In experiments on SrTiO3 (Pm-3m), the shear modulus is 116.8 GPa, the Young's modulus is 285 GPa, the Poisson's ratio is 0.226 (perovskite, cubic, 298 K, Hill average of single-crystal constants, ultrasonic pulse), the C11 is 315 GPa (cubic perovskite, single crystal, 300 K, resonant ultrasound spectroscopy) and the C12 is 102 GPa (cubic perovskite, single crystal, 300 K, resonant ultrasound spectroscopy). Within BLYP, cubic strontium titanate is found to have a polycrystalline shear modulus G of 103 GPa, a polycrystalline elastic modulus E of 254 GPa, an aggregate Poisson's ratio of 0.238, an elastic tensor component C11 of 290 GPa, an elastic tensor component C12 of 96.7 GPa and an elastic tensor component C13 of 96.7 GPa. Experimentally, LaCuOS (P4/nmm) has a volume of 17.00 Å³/atom (diffraction). lanthanum copper oxysulfide (LaCuOS) in P4/nmm was studied in BLYP, where its volume equals 18 Å³ per atom. K2CuNbS4 in Fddd (geometry: r2SCAN-rVV10) was studied in r2SCAN0, where its calculated direct gap E_g^dir equals 4.09 eV. In the lab, FeCr2S4 (Fd-3m) shows a Debye temperature of 250 K (cubic spinel, Moessbauer Debye temperature, Moessbauer spectroscopy). spinel iron chromium sulfide in Fd-3m was studied in PBEsol, where its longitudinal acoustic velocity (v_L) equals 5.76 km/s, its S-wave velocity V_S equals 3.07 km/s and its θ_D equals 403 K. Experiment gives OsSb2 (Pnnm) a formation enthalpy of -22.2 kJ/mol (powder, high-temperature direct synthesis calorimetry). marcasite-type osmium diantimonide was studied in PBE, where its enthalpy of formation equals 0.0 eV per atom. Na2MnGe2Se6 in I4/mcm was studied in revTPSS, where its enthalpy of formation equals -0.6 eV per atom. As measured, Ag2SO4 (Fddd) has an optical gap of 3.86 eV (at room temperature, by diffuse reflectance, on a polycrystalline sample). orthorhombic Ag2SO4 in Fddd was studied in PBE0, where its calculated band gap E_g equals 3.9 eV. Experimentally, TaC (Fm-3m) has a volume of 11.04 Å³/atom (diffraction). Within MACE-MPA-0 (a learned potential that was trained on PBE), at its own relaxed structure and not DFT's, cubic tantalum carbide is found to have a volume of 11 Å³ per atom.